r2SCAN predicts that the point defect Pb_Ga (site 1 of 3) in GaAlAs₂ (gallium aluminum arsenide) in P3m1 (1 of 12 replaced) has a lattice parameter along the a axis of 4.025 Å, a unit cell dimension c of 19.88 Å, an average distance from the impurity site to the 4 nearest atoms of 2.715 Å and a lattice volume change on a per-atom basis of 1.815 %.
r2SCAN gives the point defect Zr_Hf (site 1 of 3) in ScHf₅C₆ (scandium hafnium carbide) in C2/m (1 of 20 replaced) a lattice parameter along the a axis of 5.692 Å, a lattice parameter b of 9.853 Å, a unit cell dimension c of 5.691 Å, an average distance from the impurity site to the 6 nearest atoms of 2.332 Å and a lattice volume change on a per-atom basis of 0.197 %.
PBEsol predicts that a (010) surface slab of Ag₂Cu₂TeO₆ (thickness: approx. 9 Å, indexing: ordered cell) (remark: not the ground state) has a lattice parameter along the a axis of 5.585 Å, a lattice parameter b of 6.167 Å, a nearest-neighbor distance averaged over all atoms of 2.004 Å and an out-of-plane distance between the outermost atoms of 6.947 Å.
r2SCAN predicts that Be₂Si₂SbAs₃ in C2 has a lattice parameter along the a axis of 12.21 Å, a lattice parameter b of 5.461 Å, a unit cell dimension c of 5.466 Å, a volumetric mass density of 4.299 g/cm³, a nearest-neighbor distance averaged over all atoms of 2.310 Å and a mean interatomic distance between antimony and its 4 nearest neighbouring atoms of 2.482 Å.
HSE06 predicts that NaBeP in P4/nmm has a lattice parameter along the a axis of 3.751 Å, a unit cell dimension c of 6.681 Å, a volumetric mass density of 2.225 g/cm³, a nearest-neighbor distance averaged over all atoms of 2.461 Å and a minimum distance between any two atoms of 2.255 Å.
PBEsol predicts that Hf₃Zr₃GaSb₂ (hafnium zirconium gallium antimonide) in P6̄2m has a lattice parameter along the a axis of 7.506 Å, a unit cell dimension c of 3.860 Å, a volumetric mass density of 9.895 g/cm³, a nearest-neighbor distance averaged over all atoms of 2.823 Å and a mean interatomic distance between zirconium and its 11 nearest neighbouring atoms of 3.148 Å.
r2SCAN gives P substituting for Ga in SC16 GaAs in Pa-3 (1 in 16) a lattice parameter along the a axis of 6.962 Å, an average distance from the impurity site to the 4 nearest atoms of 2.509 Å and a lattice volume change on a per-atom basis of -0.028 %.
PBEsol predicts that Fe in Fm-3m (remark: doubtful) has a lattice parameter along the a axis of 3.403 Å, a volumetric mass density of 9.415 g/cm³, a nearest-neighbor distance averaged over all atoms of 2.406 Å and a minimum distance between any two atoms of 2.406 Å. When Fe (Fm-3m) is measured, a = 3.577 Å (nanostructure). When Fe (phase not stated) is measured, the density is 7900 kg/m³ (100 K).